Within GGA-PBE, Pb7S2I10 (space group Pm) is found to have a volume per atom of 43 Å3/atom.
Na3Cu2OsO6 (space group #12) was studied in r²SCAN, where its volume per atom equals 11 Å3/atom.
BaLaMnH6 (space group #129) was studied in GGA-PBE, where its volume per atom equals 12 Å3/atom.
BaZnOS (space group #63) was studied in HSEsol, where its volume per atom equals 19 Å3/atom. Experimentally, it has a volume of 19.47 Å³/atom (240 K, diffraction).
ordered Hf0.75Zr0.25 (space group #160) was studied in r²SCAN, where its volume per atom equals 23 Å3/atom.
Within r²SCAN, TlPtF6 (space group #148) is found to have a volume per atom of 13 Å3/atom.
Within r²SCAN, AuSi2P3 (space group #9) is found to have a volume per atom of 19 Å3/atom.
Zr5Ga3 (space group #193) was studied in GGA-PBE, where its volume per atom equals 20 Å3/atom.
NaYVO4 (space group #113) was studied in HSE06, where its volume per atom equals 12 Å3/atom.
Sr2La2Cu3O10 (space group #139) was studied in r²SCAN, where its volume per atom equals 12 Å3/atom.
K2CuAuCl6 (space group #14) was studied in r²SCAN+rVV10, where its volume per atom equals 25 Å3/atom.
Within r²SCAN, Ca2PtGe3 (space group P6/mmm) is found to have a volume per atom of 22 Å3/atom. In experiments on it, the volume is 21.75 Å³/atom (diffraction).
YbRhAs (space group #189) was studied in r²SCAN, where its volume per atom equals 18 Å3/atom.
Within r²SCAN+U, LTO Nd2NiO4 is found to have a volume per atom of 13 Å3/atom. Experimentally, it has a volume of 13.00 Å³/atom (diffraction).
Within GGA-PBE, half-Heusler ZrCoSb is found to have a volume per atom of 19 Å3/atom.
Mn3GaC (space group R-3m) was studied in GGA-PBE, where its volume per atom equals 11 Å3/atom. In the lab, Mn3GaC (Pm-3m) shows a volume of 11.83 Å³/atom (diffraction).
Within r²SCAN+rVV10, Tl4Pb3Se3S2 (space group #166) is found to have a volume per atom of 30 Å3/atom.
TlCu2GaSe4 (space group #121) was studied in r²SCAN, where its volume per atom equals 24 Å3/atom.
Within r²SCAN, BaAg2GeS4 (space group #23) is found to have a volume per atom of 24 Å3/atom. When BaAg2GeS4 (I-42m) is measured, the volume is 23.36 Å³/atom (diffraction).
Within GGA-PBE, ScHfSi (space group #62) is found to have a volume per atom of 20 Å3/atom.
FeRhO3 (space group #161) was studied in r²SCAN+U, where its volume per atom equals 10 Å3/atom.
NaMoO2 (space group C2/c) was studied in r²SCAN, where its volume per atom equals 11 Å3/atom.
ScAgSn (space group #186) was studied in r²SCAN, where its volume per atom equals 22 Å3/atom. When ScAgSn (P-62m) is measured, the volume is 20.94 Å³/atom (293 K, diffraction).
GeNBr (space group #29) was studied in HSE06, where its volume per atom equals 23 Å3/atom.
CoNi11In6 (space group #8) was studied in GGA-PBEsol, where its volume per atom equals 14 Å3/atom.
Within r²SCAN, Mn16Ge9 (space group #139) is found to have a volume per atom of 17 Å3/atom.
TiFe2P2 (space group #139) was studied in r²SCAN, where its volume per atom equals 12 Å3/atom.
Within r²SCAN, CsInTe2 (space group #122) is found to have a volume per atom of 44 Å3/atom. As measured, CsInTe2 (C2/c) has a volume of 42.56 Å³/atom (293 K, diffraction).
Within HSE06, chalcopyrite NaPN2 is found to have a volume per atom of 11 Å3/atom. Measurements on it find a volume of 10.78 Å³/atom (diffraction).
Within r²SCAN, NaRu2As2 (space group I4/mmm) is found to have a volume per atom of 18 Å3/atom.
Within HSEsol, Cs2AuTaS4 (space group #70) is found to have a volume per atom of 32 Å3/atom.
LaMgAg (space group #189) was studied in GGA-PBE, where its volume per atom equals 26 Å3/atom.